DFT results

compound  symmetry  system  functional  remark  result  measured
hafnium zirconium nitride (HfZr5N6)  C2/m  -  r²SCAN  -  lattice constant a 16.83 Å; lattice constant b 3.231 Å; lattice constant c 5.606 Å; density 8.305 g/cm³; mean distance to the nearest neighbour 2.269 Å; β of the conventional cell 109.5 °  -
tungsten molybdenum selenide (W3MoSe8)  Imm2  biaxially strained by +1% in the (010) plane  PBE+D3(BJ)  -  volume 20.2 Å³/atom  -
delta-WN  P-6m2  -  rSCAN  -  volume 10.2 Å³/atom  volume = 10.23 Å³/atom (diffraction)
HfZr3C2N2  Pmm2  -  GGA-PBE  -  density of states within about 0.2 eV of the Fermi level 0.195 states/eV per atom  -
Cl2Li5N  R-3m  under uniaxial strain of -0.75% in the [1-100] direction  r²SCAN  without LO-TO splitting  highest zone-center phonon frequency 666 cm-1  -
gallium telluride (GaTe)  -  2D form  HSE  -  calculated band gap 2.27 eV  -
CsF2IPb  P4/mmm  -  r²SCAN  -  mean electron effective mass 0.24 m_e  -
potassium cobalt oxide (KCoO4)  I4_1/a  lattice parameters set to KRuO4 values  GGA-PBE  doubtful  largest spin moment on one atom 0.886 μB  -
alpha-O3W  P4/nmm  biaxially strained by -3% in the (001) plane  LDA  -  calculated band gap 0.51 eV  unstrained O3W (P21/c): band gap = 2.7 eV
tantalum oxide (Ta2O5)  Pmm2  under uniaxial strain of -1.5% in the [010] direction  GGA-PBEsol  -  longest distance from O to its first shell of neighbours 2.132 Å; mean transverse strain 0.321 %  -
niobium molybdenum nitride (NbMo2N3)  P6_3/mmc  -  r²SCAN  -  calculated band gap 0.00 eV  -
scandium hafnium zirconium oxide (Sc4HfZrO10)  Amm2  biaxially strained by -1% in the (001) plane  MACE-MPA-0+D3(BJ) (machine-learned potential)  -  energy relative to the unstrained cell 2.515 meV/atom; mean in-plane stress, positive in tension -2.969 GPa  -